Computed values

At the rev-vdW-DF2 level, Y2ZnIn [P4/mmm] shows a density of states within about 0.4 eV of the Fermi level of 0.690 states/eV per atom. At the optB88-vdW level, Al7P4As3 [R3m] shows a theoretical band gap of 1.5 eV. At the AM05 level, LaCuIn [P63/mmc] shows a formation energy of -0.3 eV/atom. According to optB88-vdW, In2SnGeTe6 [P31m] has a volume of 34 Å³/atom. At the LC-ωPBE level, TiSnPtS6 [P3m1] (on the lattice of HfSnPtS6) shows a theoretical band gap of 5.5 eV. At the LDA level, ZrTiSe2Te2 [P2/m] shows a formation energy of -1.0 eV/atom. At the r2SCAN+SOC level, C2Si3 [Imm2] shows a theoretical band gap of 0.0 eV. According to HSE, Zn2Al3InO8 [R-3m] has a theoretical band gap of 4.6 eV. At the PBE0 level, InAl2NP2 [P3m1] (at 16 GPa) shows a theoretical smallest direct gap of 1.938 eV. According to LDA, KLiHgS2 [I-4m2] (remark: without LO-TO splitting) has a highest zone-center phonon of 356 cm-1. According to HSE, Pb5SSe3Te [I4mm] (-2.25% uniaxial strain along [001]) has a theoretical smallest direct gap of 0.668 eV, an energy relative to the unstrained cell of 2.757 meV/atom and a uniaxial stress, positive in tension of -1.473 GPa. According to rVV10, Sn3S5Se [R3] has a bulk modulus of 36 GPa. At the r2SCAN+D3(BJ)-ATM level, ZnVO3 [Cmcm] shows a formation energy of -2.2 eV/atom. At the r2SCAN+D3(BJ) level, Bi4SSe5 [C2/m] shows a hole mass (harmonic mean over directions) of 0.614 m_e. At the GGA-PBEsol level, La2AlSi2 [Immm] shows a longitudinal speed of sound in a polycrystal of 5.152 km/s, a transverse speed of sound in a polycrystal of 3.022 km/s and an elastic Debye temperature of 352.4 K. At the GGA-PBEsol level, CaCo2Si2 [I4/mmm] (on the lattice of CaAg2Si2) shows a magnetic moment of 0.2 μB/atom. According to HSE, Li2MgCdBiSb [Pmm2] (+1.8% shear strain between [001] and [100]) (remark: without LO-TO splitting) has a highest zone-center phonon of 312 cm-1. According to GGA-PBEsol, CdCuOS [P4/nmm] has a density of states within about 0.2 eV of the Fermi level of 0.311 states/eV per atom. At the GGA-PBEsol level, Li6Br2ICl3 [P1] shows a mean electronic relative permittivity of 2.817 and a long-wavelength refractive index (mean over directions) of 1.679. At the OFR2 level, MgAg2TiS4 [I-4] shows a hole mass (harmonic mean over directions) of 1.102 m_e. According to r²SCAN, Ca2HgF6 [Immm] (+2.4% biaxial strain in the (001) plane) (remark: without LO-TO splitting) has a highest zone-center phonon of 365 cm-1. At the GGA-PBEsol level, Ba2GeSe4 [Ama2] (-1.6% biaxial strain in the (001) plane) shows an energy relative to the unstrained cell of 2.041 meV/atom and a mean in-plane stress, positive in tension of -0.664 GPa. At the GGA-PBEsol level, Ag2PbO2 [C2/c] (-2.4% biaxial strain in the (010) plane) shows a theoretical band gap of 0.9 eV. At the r²SCAN level, FeCoNi2 [P4/mmm] (-1% biaxial strain in the (001) plane) shows a lowest optical phonon at the zone centre (negative if imaginary) of 197.7 cm⁻¹. At the PET-OMAD-S (machine-learned potential) level, AgZnAlS3 [Cm] shows a shear modulus (Hill average) of 24.48 GPa, a Young's modulus (Hill average) of 65.97 GPa, a Poisson's ratio (Hill average) of 0.347, a longitudinal speed of sound in a polycrystal of 5.077 km/s, a transverse speed of sound in a polycrystal of 2.456 km/s and an elastic Debye temperature of 301.7 K. According to DD-r2SCANH, tetragonal BaO2 (-2% uniaxial strain along [100]) has a theoretical smallest direct gap of 5.149 eV. According to rMS-RPBEl, Co2Al2Ge [P-3m1] has a volume of 13 Å³/atom. According to GGA-PBEsol, bct Si [I4/mmm] (+1.5% uniaxial strain along [001]) (remark: doubtful: the gap is so narrow that the bands may be crossed or inverted) has a theoretical smallest direct gap of 0.043 eV. As measured, unstrained Si (diamond, Fd-3m) has a smallest direct gap of 3.4 eV (approximate). At the GGA-PBEsol level, ZnScAlSSe3 [P1] (remark: without LO-TO splitting) shows a highest zone-center phonon of 406 cm-1. At the GGA-PBEsol level, Sn2Si2CGe3 [Amm2] shows a volume of 21 Å³/atom. According to r²SCAN, NbRu3Si4 [R3] has a density of 7.726 g/cm³, a mean distance to the nearest neighbour of 2.400 Å, a lattice constant a of 6.727 Å, a lattice constant c of 8.364 Å and a mean distance from the Ru site to its 13 nearest neighbours of 2.733 Å. At the GGA-PBEsol level, KTaO3 [Pm-3m] shows a mean electronic relative permittivity of 5.553, a long-wavelength refractive index (mean over directions) of 2.356 and a birefringence (extraordinary less ordinary index) of 0.000. Experiment gives it an electronic permittivity of 4.3 (single crystal, infrared reflectivity) and a refractive index of 2.24 (cubic perovskite, at 633 nm, 298 K).